Computed values

ReMo3S8 (Imm2) | DFT-PBEsol | D(E) averaged from about 0.4 eV below to about 0.4 eV above E_F 0.240 states/eV per atom
scheelite-type WSrO4, -4.5% (001) biaxial strain, out-of-plane dimension fixed | DFT-r2SCAN (remark: doubtful) | CBM effective mass 3.37 m_e
GeSn2ZnO4 (Imm2), external pressure of 3 GPa | r²SCAN+rVV10 | mean atomic volume 14.8 Å³/atom
Sc3HfN4 (Pm-3m) | DFT-PBE | lattice parameter a 4.512 Å | crystal density 6.676 g cm⁻³ | average nearest-neighbour interatomic distance 2.256 Å | shortest Hf–neighbor distance in the first coordination shell 2.256 Å | longest center-to-vertex distance in the Hf coordination polyhedron 2.256 Å
KS2VO7 (P1) | PBE+U | magnetic moment per atom 0.18 μB/atom
Ta2W2S3Se5 (P3m1), lattice parameters set to W2Ti2S3Se5 values | r²SCAN+rVV10 | D(E) averaged from about 0.4 eV below to about 0.4 eV above E_F 0.332 states/eV per atom
Ge2SiN4 (Cc), +3% (100) biaxial strain, out-of-plane dimension fixed | HSE06@PBE | computed band gap 3.33 eV
ZnMnCdS3 (Imm2), (001) biaxial strain, ε = -1.5% | DFT-PBEsol | CBM effective mass 0.35 m_e
Mn2Li6GeF18 (P321) | PBE+U | magnetic moment per atom 0.22 μB/atom
BiSbSe3, sheet, +2.25% biaxial strain in its plane | PET-OMAD-S+D3(BJ) (machine-learned potential) | lowest zone-center optical phonon frequency (negative if imaginary) 45.60 cm^-1
cubic perovskite AlYO3 (Pm-3m) | DFT-PBE | hole effective mass (harmonic mean over directions) 0.748 m_e
AlCuNb2 (Pmmm), (001) biaxial strain, ε = +0.5% | LAK | D(E) averaged from about 0.2 eV below to about 0.2 eV above E_F 0.563 states/eV per atom
V3Hf2N5 (R-3m), (0001) biaxial strain, ε = +0.8% | LAK | D(E) averaged from about 0.2 eV below to about 0.2 eV above E_F 0.669 states/eV per atom
HfSe2 (P42/nmc), external pressure of 1 GPa | DFT-r2SCAN | computed direct gap E_g,dir 0.565 eV [experiment: HfSe2 (1T, P-3m1) at ambient pressure: smallest direct gap = 2.02 eV (reflectivity)]
Mg3As2 (Pn-3m), on the lattice of Mg3P2 | DFT-PBEsol (remark: without LO-TO splitting) | highest optical phonon frequency at Γ 390 cm^-1
Zr3SrBa2O9 (Pmm2) | DFT-PBE | crystal density 5.757 g cm⁻³ | average nearest-neighbour interatomic distance 2.257 Å | lattice parameter a 4.215 Å | unit-cell edge length b 12.64 Å | cell length c 4.222 Å | average distance from the Zr site to its 6 nearest neighbors 2.109 Å
Y4P2S3 (P-6m2) | MACE-MPA-0 (machine-learned potential) | elastic stiffness constant C44 18.88 GPa | ν_H 0.339 | longitudinal wave velocity of the polycrystalline aggregate 5.218 km s⁻¹ | transverse acoustic velocity v_T in polycrystalline form 2.576 km s⁻¹ | Debye temperature derived from elastic moduli 294.5 K
HfZr2S6 (P-3m1) | MACE-MPA-0 (machine-learned potential) | lowest zone-center optical phonon frequency (negative if imaginary) 42.34 cm^-1
Ni3Sn-type InTi3 | SevenNet-l3i5 (machine-learned potential) | lowest zone-center optical phonon frequency (negative if imaginary) 72.87 cm^-1
Sn4Na9 (Cmcm) | vdW-DF | D(E) averaged from about 0.4 eV below to about 0.4 eV above E_F 0.284 states/eV per atom
L12 Rh3Nb, external pressure of 7.5 GPa | DFT-PBE | mean atomic volume 14.4 Å³/atom [experiment: Rh3Nb (Pm-3m) at ambient pressure: volume = 14.43 Å³/atom (diffraction)]
SnCdCa2S4 (P4/mmm) | DFT (LDA) | D(E) averaged from about 0.2 eV below to about 0.2 eV above E_F 0.086 states/eV per atom
Mg3Sb2P4 (P-43m) | MACE-MPA-0 (machine-learned potential) | longitudinal wave velocity of the polycrystalline aggregate 4.579 km s⁻¹ | transverse acoustic velocity v_T in polycrystalline form 2.073 km s⁻¹ | Debye temperature derived from elastic moduli 236.4 K
ReWS2Te2 (P-6m2) | PBE+D3(BJ) | mean atomic volume 20.8 Å³/atom
Ga2EuGe4 (Cmcm) | PBE+U | maximum local spin moment 6.750 Bohr magnetons
CaH2O2 (P-3m1), -0.75% biaxial strain in the (0001) plane | rSCAN | CBM effective mass 0.49 m_e
Ni3TaTi2Ge3 (Amm2) | PET-OMat-S (machine-learned potential) | formation energy per atom -0.54 eV atom⁻¹
TiSn2S3Se3 (Cm) | rev-vdW-DF2 | formation energy per atom -0.66 eV atom⁻¹
ZnSiO3 (Imm2), (010) biaxial strain, ε = -2% | rigid-ion Morse (force field) | ΔE vs. the undeformed cell 10.19 meV per atom | average in-plane normal stress (+ tensile, − compressive) -9.344 GPa
MgZn2O3 (Cmc21), Cmc21 order with 56% unlike pairs | MACE-MPA-0+D3(BJ) (machine-learned potential) | mean atomic volume 12.0 Å³/atom
ZnSn5O6 (Pmm2), -1% uniaxial strain parallel to [010] | GLLB-SC | CBM effective mass 0.43 m_e
NiGa2S2Se2 (C2) | SevenNet-l3i5 (machine-learned potential) | mean atomic volume 22.3 Å³/atom